Computed values

- olivine-type LiMgPO4: revPBE (remark: of the electrons alone, at long wavelengths) optical refractive index 1.63, birefringence Δn 0.0190
- alpha-GaN: HSE06+D3 (remark: of the electrons alone, at long wavelengths) optical refractive index 2.25, birefringence Δn 0.0309; vs experimental value: refractive index 2.4 (wurtzite, at 555 nm, 300 K)
- Cs2W3O9(TeO3) in P63, no. 173: r²SCAN+D3 (remark: of the electrons alone, at long wavelengths) optical refractive index 2.04, birefringence Δn 0.152
- X2-Y2SiO5 in C2/c, no. 15, using the r²SCAN-relaxed structure: r²SCAN with independent particles and HSE06's gap, at long wavelengths optical refractive index 1.78, birefringence Δn 0.0232; vs experimental value: refractive index 1.8 (monoclinic C, single crystal)
- NaCl-type NaI: PBE (remark: of the electrons alone, at long wavelengths) optical refractive index 1.82, birefringence Δn 0.000; vs experimental value: refractive index 1.77 (single crystal, Tl-activated scintillator)
- wolframite-type MgMoO4 in P2/c, on the r2SCAN+D4 structure: r²SCAN (remark: of the electrons alone, at long wavelengths) optical refractive index 2.12, birefringence Δn 0.261; vs experimental value: MgMoO4 (C2/m): refractive index 1.83 (powder, at 589 nm, middle principal value, grain immersion in white light)
- Li3BO3 in P21/c, no. 14: r²SCANh (remark: of the electrons alone, at long wavelengths) optical refractive index 1.58, birefringence Δn 0.0648
- BGO (Bi4Ge3O12), geometry: r2SCAN-rVV10: r²SCAN (remark: of the electrons alone, at long wavelengths) optical refractive index 2.06, birefringence Δn 0.000; vs experimental value: refractive index 2.098 (single crystal, at 630 nm)
- zinc-blende CuCl in F-43m: r²SCAN (remark: of the electrons alone, at long wavelengths) optical refractive index 2.12, birefringence Δn 0.000; vs experimental value: refractive index 2 (zincblende, single crystal)
- layered perovskite La2Ti2O7 in P21, no. 4: r²SCAN0 (remark: of the electrons alone, at long wavelengths) optical refractive index 2.13, birefringence Δn 0.0764
- PrAlO3 in R-3c, no. 167: PBEsol (remark: of the electrons alone, at long wavelengths) optical refractive index 2.16, birefringence Δn 0.0250
- columbite-type MgNb2O6: r²SCAN (remark: of the electrons alone, at long wavelengths) optical refractive index 2.13, birefringence Δn 0.200
- francisite (BiCu3O2(SeO3)2Cl): PBEsol (remark: of the electrons alone, at long wavelengths) optical refractive index 2.72, birefringence Δn 0.600
- SrGeO3 in Pm-3m, no. 221, using r2SCAN+D4 cell and atomic positions: r²SCAN (remark: of the electrons alone, at long wavelengths) optical refractive index 2.06, birefringence Δn 0.000
- CdCl2-type CoCl2, structure optimized with r2SCAN+rVV10+U: r²SCAN+U+rVV10 with independent particles and G0W0's gap, at long wavelengths optical refractive index 1.94, birefringence Δn 0.0719; vs experimental value: refractive index 1.51 (at 630 nm)
- inverse spinel CuFe2O4 in Imma, no. 74, using r2SCAN+D4 cell and atomic positions: HSE06 (remark: on the structure from r²SCAN+D4, of the electrons alone, at long wavelengths) optical refractive index 2.34, birefringence Δn 0.155
- SrGa2O4 in P21/c: r²SCANh (remark: of the electrons alone, at long wavelengths) optical refractive index 1.75, birefringence Δn 0.0365
- Mg3(BO3)2 in Pnnm: BLYP (remark: of the electrons alone, at long wavelengths) optical refractive index 1.68, birefringence Δn 0.0289; vs experimental value: refractive index 1.653 (at 589 nm, middle principal value, optical mineralogy)
- Sr2Nb2O7 in Cmc21, no. 36: HSE06+D3 (remark: of the electrons alone, at long wavelengths) optical refractive index 2.03, birefringence Δn 0.100; vs experimental value: refractive index 2.16 (at 589 nm, middle principal value)
- double perovskite Ba2CoWO6: PBE+U (remark: of the electrons alone, at long wavelengths) optical refractive index 2.25, birefringence Δn 0.000
- tetragonal MgF2: revPBE (remark: of the electrons alone, at long wavelengths) optical refractive index 1.41, birefringence Δn 0.0135; vs experimental value: refractive index 1.38 (at 500 nm), size of the birefringence 0.012 (single crystal, at 589.3 nm)
- alpha-SnSe in Pnma, no. 62: RPBE (remark: of the electrons alone, at long wavelengths) optical refractive index 3.50, birefringence Δn 0.407; vs experimental value: refractive index 3.9 (orthorhombic distorted rock salt, 300 K)
- α-Bi2O2(SeO3): RPBE (remark: it relaxed far from the starting structure; of the electrons alone, at long wavelengths) optical refractive index 2.09, birefringence Δn 0.229
- CsCl-type TlBr in Pm-3m, on the r2SCAN+rVV10 structure: r²SCAN+rVV10 with independent particles and G0W0's gap, at 589 nm optical refractive index 2.39, birefringence Δn 0.000; vs experimental value: refractive index 2.418 (at 589 nm)